Mg7Se2Te5 (R3m), +3.6% shear strain between [11-20] and [0001] by DFT (r2SCAN) → computed energy gap 2.45 eV
In3Rh2 (P-3m1) by SCAN+rVV10 → atomic volume 18.8 Å³/atom
ZnNiSb (F-43m) by DFT (LDA) → density of states N(E) averaged over approximately E_F ± 0.2 eV 0.366 states/eV per atom, average band velocity magnitude at E_F 8.640 10⁵ m/s
Ag2Al2SSe3 (C2) by TASK (remark: doubtful) → orientationally averaged effective hole mass (harmonic average) 0.786 m_e
Zr3S2Se4 (P3m1) by hybrid DFT (HSE06) → computed lowest direct band-gap energy E_dir 1.720 eV
Zn4ZrY (F-43m) by DFT (PBEsol) → lowest zone-center optical phonon frequency (negative if imaginary) 108.7 cm-1
CuBSSe (I2_12_12_1) by PBE0 → computed energy gap 3.28 eV
CoIrNb (P6_3/mmc), at 8 GPa by PET-OMAD-S (machine-learned potential) → lowest zone-center optical phonon frequency (negative if imaginary) 117.8 cm-1
Na2In2OSe3 (C2), on the lattice of Na2Ga2OSe3 by MACE-MPA-0+D3(BJ) (machine-learned potential) → lowest zone-center optical phonon frequency (negative if imaginary) 46.91 cm-1
MgCaSe2 (R3m) by MS2 → formation enthalpy -1.65 eV per atom
Ga5ZnTi2 (Cmmm) by hybrid DFT (HSE06) → atomic volume 15.5 Å³/atom
In2O3 (P6_3/mmc) by SevenNet-l3i5 (machine-learned potential) (remark: without LO-TO splitting) → highest optical phonon frequency at Γ 566 cm-1 [observed: In2O3 (cubic bixbyite, Ia-3): highest zone-centre phonon 636.2 cm⁻¹ (single crystal, 10 K, Raman spectroscopy)]
Bi2O2Te (I4/mmm), -1.6% isotropic strain within the (001) plane by DFT (r2SCAN) → unit-cell edge length a 3.925 Å, cell parameter along the c axis 12.97 Å, crystal density 9.599 g/cc, average nearest-neighbour interatomic distance 2.545 Å, minimum first-shell coordination distance d_min of O 2.328 Å, first-shell O bond distance (max.) 2.328 Å [observed: unstrained Bi2O2Te (tetragonal layered, I4/mmm): a = 3.98, c = 12.7 Å]
NaNCO (R3m), at 2.5 GPa by DFT (PBEsol) (remark: without LO-TO splitting) → highest optical phonon frequency at Γ 2298 cm-1
Mo3HfS5Te3 (P3m1) by r²SCAN+D3(BJ) → net magnetic moment μ 0.06 μB per atom
MgSiPAs (I2_12_12_1) by DFT (LDA) → electron band mass 0.32 m_e